r²SCAN predicts that ThCuGa (P6₃/mmc) has a density ρ of 9.61 g/cc, an E_coh per atom of 4.68 eV atom⁻¹ and an electronic density of states at the Fermi level N(EF) of 0.52 per eV per atom. r²SCAN predicts that Na₃(CO₃)F (I2₁2₁2₁) has a heat of formation of -2.10 eV atom⁻¹. r²SCAN+rVV10 gives Sr₃Bi₂ (P3̄m1) a net magnetic moment μ of 0.00 Bohr magnetons per atom. r²SCAN gives MgMnN₂ (I4̄2d) a density ρ of 3.87 g/cc, an E_coh per atom of 4.23 eV atom⁻¹ and an electronic density of states at the Fermi level N(EF) of 0.336 per eV per atom. r²SCAN gives PrMg₃Bi₄ (P3̄m1) (remark: 4f moments left out) a net magnetic moment μ of 0.00 Bohr magnetons per atom. r²SCAN+U predicts that Cs₄Cr₃Br₂Cl₁₀ (Cm) has a density ρ of 3.60 g/cc and an energy above the convex hull of competing phases of 32 meV per atom. r²SCAN gives KTaF6 (Cmme) a mean atomic volume of 14.3 Å³/atom. PBE predicts that LiZnH₂(BH₄) (Cc) has a density ρ of 1.67 g/cc, an energy above the convex hull of competing phases of 99 meV per atom and an E_coh per atom of 2.63 eV atom⁻¹. r²SCAN predicts that InVO₃ (Pmmn) has a heat of formation of -2.09 eV atom⁻¹. r²SCAN gives FeCoNi₂ (I4̄) a density ρ of 8.80 g/cc, an energy above the convex hull of competing phases of 99 meV per atom, an E_coh per atom of 4.70 eV atom⁻¹ and an electronic density of states at the Fermi level N(EF) of 0.71 per eV per atom. PBE gives PdF3 (R-3) a site magnetic moment (max.) of 0.89 Bohr magnetons, a Js of 0.00 T and an energy gain of the FM state over the most stable alternative spin configuration of -12 meV per magnetic atom. Experiment gives it an ordered moment of 1.75 μB (powder, for Pd, neutron diffraction) and a saturation moment per atom of 0.225 μB (LiSbF6 type, 4.2 K, magnetization vs 1/H). r²SCAN linear response predicts that KBaFe₂O₆ (P4/mmm) (transition: Curie) has a Weiss constant θ from linear-response Jij of 931 K and a magnon bandwidth from linear-response theory of 235 meV. r²SCAN gives K₃Os₄O₁₂ (P4/mmm) a net magnetic moment μ of 0.00 Bohr magnetons per atom. r²SCAN+U predicts that CoMn₂O₆ (C2/m) has a site magnetic moment (max.) of 2.59 Bohr magnetons and a Js of 0.00 T. r²SCAN+rVV10 predicts that MgCoTe₂ (I4̄2d) has a heat of formation of -0.46 eV atom⁻¹. r²SCAN+U predicts that CoTcCl₆ (C2/c) has a density ρ of 3.09 g/cc and an energy above the convex hull of competing phases of -24 meV per atom. HSEsol predicts that CsRbAgIBr2 (Pnma) has a theoretical direct gap Eg^dir of 3.81 eV, a theoretical band gap with SOC of 3.64 eV, a density ρ of 4.43 g/cc and an energy above the convex hull of competing phases of 3 meV per atom. r²SCAN gives BaZnOSe (P63mc) a shear modulus G of 25 GPa and an elastic modulus (E) of 66 GPa. r²SCAN predicts that Be2B2O5 (Imm2) has a mean atomic volume of 7.1 Å³/atom. r²SCAN predicts that NaPO₃ (C2/c) has a density ρ of 2.86 g/cc, an energy above the convex hull of competing phases of 17 meV per atom and an E_coh per atom of 4.99 eV atom⁻¹. Measurements on NaPO3 (amorphous) find a density of 2.48 g/cm³. r²SCAN+U gives TiTaWO₆ (P1) a net magnetic moment μ of 0.00 Bohr magnetons per atom. r²SCAN predicts that BaMg₄Si₃ (P4/mmm) has a mean atomic volume of 22.8 Å³/atom. As measured, it has a volume of 22.90 Å³/atom (293 K, diffraction). r²SCAN predicts that Li3BO3 (P63/m) has a heat of formation of -2.35 eV atom⁻¹. HSEsol gives PbFCl-type SrIF a theoretical direct gap Eg^dir of 5.46 eV, a theoretical band gap with SOC of 5.09 eV, a density ρ of 4.90 g/cc and an energy above the convex hull of competing phases of -40 meV per atom. DD-r²SCANH with spin-orbit coupling gives perovskite BaSnO₃ a difference between the lowest direct and fundamental band gaps (E_dir − Eg) in DD-r2SCANH of 0.38 eV. r²SCAN+rVV10 predicts that CaBi₂XeO₄ (P4/mmm) has a net magnetic moment μ of 0.00 Bohr magnetons per atom. PBE gives LaNiIn₄ (Cmcm) a heat of formation of -0.40 eV atom⁻¹. r²SCAN gives Sc₂In (P6₃/mmc) a bulk elastic modulus of 71 GPa. PBE predicts that Ca₂CoNi₃ (R3̄m) has a mean atomic volume of 15.6 Å³/atom. r²SCAN gives V2SbAsO6 (R3) a density ρ of 4.49 g/cc and an E_coh per atom of 5.19 eV atom⁻¹. PBE gives LiAu₄ (I4/m) a net magnetic moment μ of 0.00 Bohr magnetons per atom. r²SCAN gives PaPtSn (P6̄2m) a site magnetic moment (max.) of 0.88 Bohr magnetons, a Js of 0.20 T, an absolute DOS spin polarization at EF of 35 % and an energy gain of the FM state over the most stable alternative spin configuration of 7.7 meV per magnetic atom.